First-principles data

Zr₄RuAlC₂ (P6̄m2), pressurized to 8 GPa / r²SCAN / DOS within ~0.2 eV of EF: 0.580 states/eV per atom
InMgTiCl₆ (P312) / PBEsol (remark: doubtful) / unit-cell edge length c: 6.714 Å
Cd₂Zn₃Te₂O₃ (P1) / r2SCAN+D3(BJ)-ATM / volume per atom: 18.5 Å³/atom
TiMo3 (Fm-3m), +1% biaxial strain in the (111) plane / LDA / DOS within ~0.2 eV of EF: 0.814 states/eV per atom / average Fermi velocity: 5.554 10⁵ m/s
Sc2YAlN4 (Cmm2) / r2SCAN50 / calculated band gap: 4.15 eV
GaAlBP₃ (Imm2), using the InAlBP₃ cell parameters / HSE06 / calculated band gap: 1.80 eV
C₆H₅NO₂ (P1̄) / HSE06+D3 / volume per atom: 9.6 Å³/atom; vs experiment: volume 9.91 Å³/atom (295 K, diffraction)
In₂GaAlAs₄ (P3m1), using the In₂GaAlP₄ cell parameters / PBEsol / C33: 176.3 GPa / C44: 20.68 GPa / Hill-averaged Poisson ratio: 0.381 / longitudinal acoustic velocity (polycrystalline average): 4.843 km/s / aggregate shear-wave velocity VS: 2.121 km/s / elastic Debye temperature θD: 251.6 K
VO₂ (Fm3̄m) / BEEF-vdW / volume per atom: 9.0 Å³/atom; vs experiment: VO2 (P21/c): volume 9.84 Å³/atom (diffraction)
1T-NbS₂ (P3̄m1) / r2SCAN+rVV10+SOC / DOS within ~0.2 eV of EF: 0.610 states/eV per atom / average Fermi velocity: 4.448 10⁵ m/s
TiNi₄Cd₃ (I4/mmm) / PBEsol / calculated band gap: 0.00 eV
SrPbF6 (R-3) / SevenNet-0 (machine-learned potential) / C44: 33.50 GPa / Hill-averaged Poisson ratio: 0.218 / longitudinal acoustic velocity (polycrystalline average): 3.438 km/s / aggregate shear-wave velocity VS: 2.064 km/s / elastic Debye temperature θD: 247.6 K
MnAg₈Cu₂ (C2/m) / PET-OMat-S (machine-learned potential) / bulk modulus B0: 94 GPa
Ni₃Ir₂Co₅ (P3m1) / r²SCAN / net magnetic moment μ: 1.29 μB/atom
NiAs-type VS / r2SCAN+rVV10 / heat of formation: -1.09 eV atom⁻¹; vs experiment: formation enthalpy -188 kJ/mol (B8, 298 K)
C₇H₄Br₂O (P2₁/m) / rVV10 / hole effective mass (harmonic mean over directions): 1.229 mₑ